At the GGA-PBEsol level, MnFe$_{2}$Ni$_{5}$ (space group C222) shows a lattice parameter along the a axis of 4.923 Å, a length of lattice vector b of 7.119 Å and a length of lattice vector c of 4.955 Å.

When TiSi2 (Fddd) is measured, a = 4.8, b = 8.268, c = 8.552 Å (diffraction, on the paper's own axes) and the density is 4.04 g/cm³ (C54). According to GGA-PBEsol, C54 titanium disilicide (space group Fddd) has a lattice parameter along the a axis of 4.758 Å, a length of lattice vector b of 8.177 Å, a length of lattice vector c of 8.505 Å, a mass density of 4.177 g/cc, a mean nearest-neighbour distance of 2.523 Å and a minimum distance between any two atoms of 2.517 Å.

At the GGA-PBEsol level, Rb$_{2}$TeSe$_{4}$ (space group C2/m) shows a lattice parameter along the a axis of 10.84 Å, a length of lattice vector b of 8.613 Å, a length of lattice vector c of 5.286 Å, a mass density of 4.660 g/cc, a mean nearest-neighbour distance of 2.764 Å and a cell angle beta (conventional cell) of 117.5 degrees.

At the GGA-PBE level, HfZrC$_{2}$ (space group P4/mmm) shows a lattice parameter along the a axis of 3.309 Å and a length of lattice vector c of 4.678 Å.

According to PBE+D3(BJ), a $\mathrm{Ti_{Nb}}$ center in SbNbS$_{4}$ (space group P-6m2) (1 of 4 replaced) has a lattice parameter along the a axis of 3.427 Å, a length of lattice vector c of 11.93 Å, a mean distance between the dopant and its 6 nearest neighbours of 2.478 Å and a volumetric strain based on volume per atom of 0.309 %.

At the GGA-PBE level, a $\mathrm{Zn_{Ni}}$ center in V$_{3}$Co$_{2}$NiSi$_{3}$ (space group P3m1) (1 of 4 replaced) shows a lattice parameter along the a axis of 3.836 Å, a length of lattice vector c of 9.718 Å, a mean distance between the dopant and its 8 nearest neighbours of 2.478 Å and a volumetric strain based on volume per atom of 1.327 %.

According to GGA-PBEsol, a $\mathrm{In_{Ge}}$ center in α-germanium telluride (space group R3m) (doped at 1 in 16, biaxially strained by -1.5% in the (0001) plane) has a lattice parameter along the a axis of 4.100 Å, a length of lattice vector c of 10.69 Å, a mean distance between the dopant and its 6 nearest neighbours of 3.024 Å and a volumetric strain based on volume per atom of 0.579 %.

According to PBE+D3(BJ), a $\mathrm{Bi_{S}}$ center in 2H-molybdenum disulfide (1 of 16 replaced) has a lattice parameter along the a axis of 3.157 Å, a length of lattice vector c of 12.44 Å, a mean distance between the dopant and its 3 nearest neighbours of 2.869 Å and a volumetric strain based on volume per atom of 3.687 %.